Computed values

Within OFR2, SnPb2CGe2 (space group I-4m2) (+5.4% shear strain between [001] and [110]) is found to have a density of states within about 0.2 eV of the Fermi level of 0.263 states/eV per atom, an energy relative to the unstrained cell of 9.344 meV/atom and a shear stress of 1.801 GPa. 2H-SnS2 (space group P-3m1) (-2% uniaxial strain along [1-100]) was studied in HSE06+D3(BJ), where its calculated smallest direct gap equals 2.764 eV. Measurements on unstrained SnS2 (P-3m1) find a smallest direct gap of 2.88 eV (optical measurement). Within PET-OMAD-S (machine-learned potential), GaAlB3N5 (space group R3m) (at 20 GPa) (remark: without LO-TO splitting) is found to have a highest zone-center phonon frequency of 1265 cm-1. In4AlP3As2 (space group R3m) was studied in PET-MAD-S 1.6 (machine-learned potential), where its formation energy equals -0.42 eV/atom. Within LDA, MgCd₄Te₅ (space group #82) is found to have a calculated band gap of 0.93 eV. BaFeO3 (space group Pm-3m) (-1.5% biaxial strain in the (001) plane) was studied in PBEsol, where its density equals 6.953 g/cm³, its mean distance to the nearest neighbour equals 2.082 Å, its shortest distance from O to its first shell of neighbours equals 1.913 Å, its longest distance from O to its first shell of neighbours equals 1.967 Å and its strain normal to the (001) plane equals 1.287 %. As measured, unstrained BaFeO3 (perovskite type) has a density of 6.303 g/cm³ (X-ray cell volume). BaPdCdGa (space group #160) (+2% [0001] uniaxial strain) was studied in PET-OMAD-S (machine-learned potential), where its lowest optical phonon at the zone centre (negative if imaginary) equals 61.71 cm⁻¹. TaNi₄Ga (space group #216) was studied in r2SCAN, where its density of states within about 0.2 eV of the Fermi level equals 0.864 states/eV per atom, its Drude plasma energy (mean over directions) equals 2.442 eV and its resistivity times mean free path, ρλ (mean over directions) equals 14.34 10⁻¹⁶ Ω m².